{"formula": "Li₂CdPbO₄", "sg": "P2/m, No. 10", "xc": "WC", "volume [Å³/atom]": 11.7}
{"formula": "Cr₃Co₄", "sg": "I4/mmm, No. 139", "xc": "r2SCAN", "volume [Å³/atom]": 11.3}
{"formula": "C₁₂H₁₄Cl₂P₂O₈", "sg": "P-1, No. 2", "xc": "rVV10", "remark": "doubtful", "hole mass (harmonic mean over directions) [m_e]": 2.936}
{"formula": "InAl4P2As3", "sg": "I-4m2", "xc": "LDA", "computed smallest direct gap [eV]": 1.219}
{"formula": "anatase TiO2", "sg": "I41/amd", "case": "-1% uniaxial strain along [100]", "xc": "MACE-MPA-0 (machine-learned potential)", "energy relative to the unstrained cell [meV/atom]": 0.614, "uniaxial stress, positive in tension [GPa]": -1.641}
{"formula": "ReMo₃SSe₇", "sg": "Pm, No. 6", "xc": "rev-vdW-DF2", "volume [Å³/atom]": 20.1}
{"formula": "Ta₃Ti₄", "sg": "I4/mmm, No. 139", "xc": "HSE06", "remark": "doubtful: it relaxed to a cell whose proportions differ from the given one's by over 8%", "formation energy [eV/atom]": 0.16}
{"formula": "Sr", "sg": "Im-3m", "case": "-0.75% biaxial strain in the (111) plane", "xc": "LDA", "volume [Å³/atom]": 47.0, "experiment": "unstrained Sr (Fm-3m): volume = 56.32 Å³/atom (diffraction)"}
{"formula": "MgLi₂SiS₄", "sg": "I-42m, No. 121", "xc": "PET-OMat-S (machine-learned potential)", "lowest optical phonon at the zone centre (negative if imaginary) [cm⁻¹]": 123.6}
{"formula": "NiCo6Ag", "sg": "P4/mmm", "xc": "MACE-MPA-0 (machine-learned potential)", "volume [Å³/atom]": 11.8}
{"formula": "Mn₇Os", "sg": "I4/mmm, No. 139", "xc": "r2SCAN", "remark": "doubtful: it includes the strain energy of another functional's geometry", "formation energy [eV/atom]": 0.16}
{"formula": "UCdO₄", "sg": "R-3m, No. 166", "case": "+3% biaxial strain in the (0001) plane", "xc": "PBEsol", "computed band gap [eV]": 1.96}
{"formula": "indium monotelluride", "sg": "C2/m, No. 12", "xc": "LDA", "volume [Å³/atom]": 32.6, "experiment": "InTe (Fm-3m): volume = 29.22 Å³/atom (diffraction)"}
{"formula": "O₂IF", "sg": "Cc, No. 9", "xc": "rev-vdW-DF2", "remark": "doubtful: two programs disagree under rev-vdW-DF2", "volume [Å³/atom]": 15.6}
{"formula": "Ag₂CrO₃", "sg": "Pnna, No. 52", "xc": "PBE+U", "magnetic moment [μB/atom]": 0.35}
{"formula": "B7N2P3As2", "sg": "R3m", "xc": "PET-OMAD-S (machine-learned potential)", "shear modulus (Hill average) [GPa]": 112.4, "Young's modulus (Hill average) [GPa]": 277.9, "elastic constant C11 [GPa]": 291.4, "elastic constant C12 [GPa]": 133.0, "elastic constant C13 [GPa]": 70.50, "elastic constant C33 [GPa]": 462.1}